Simulation summary

- Mg2MnI6 [P-31m]: rVV10 (remark: without LO-TO splitting) maximum zone-center phonon frequency (no LO-TO splitting) 228 cm^-1
- CdHg2S3 [Cc]: PET-MAD-S 1.6+D3(BJ) (machine-learned potential) (remark: without LO-TO splitting) maximum zone-center phonon frequency (no LO-TO splitting) 295 cm^-1
- RuAl12 [Im-3]: PBEsol (remark: without LO-TO splitting) maximum zone-center phonon frequency (no LO-TO splitting) 382 cm^-1
- Hf2FePtSb2 [I-42d]: PBEsol (remark: without LO-TO splitting) maximum zone-center phonon frequency (no LO-TO splitting) 263 cm^-1
- CsAuTeSe2 [C2/c]: PET-OMat-S (machine-learned potential) (remark: without LO-TO splitting) maximum zone-center phonon frequency (no LO-TO splitting) 220 cm^-1
- Ti4VGe3 [I4/mcm]: PBEsol (remark: without LO-TO splitting) maximum zone-center phonon frequency (no LO-TO splitting) 340 cm^-1
- CoPt [I41/amd]: EAM (force field) (remark: without LO-TO splitting) maximum zone-center phonon frequency (no LO-TO splitting) 235 cm^-1
- Cd4SnS5 [I4/mmm]: MACE-MPA-0 (machine-learned potential) (remark: without LO-TO splitting) maximum zone-center phonon frequency (no LO-TO splitting) 242 cm^-1
- Cs2SnCl6 [P-3m1]: PBEsol (remark: without LO-TO splitting) maximum zone-center phonon frequency (no LO-TO splitting) 291 cm^-1; vs experimental value: Cs2SnCl6 (vacancy-ordered double perovskite, Fm-3m): highest zone-centre phonon = 308 cm⁻¹ (powder, Raman spectroscopy)
- Nb5TiC6 [C2/m]: PET-OMat-S (machine-learned potential) (remark: without LO-TO splitting) maximum zone-center phonon frequency (no LO-TO splitting) 646 cm^-1
- CaAuZn3 [I4mm]: PBEsol (remark: without LO-TO splitting) maximum zone-center phonon frequency (no LO-TO splitting) 203 cm^-1
- Zr3S2Se3Te [Cm]: rVV10 (remark: without LO-TO splitting) maximum zone-center phonon frequency (no LO-TO splitting) 297 cm^-1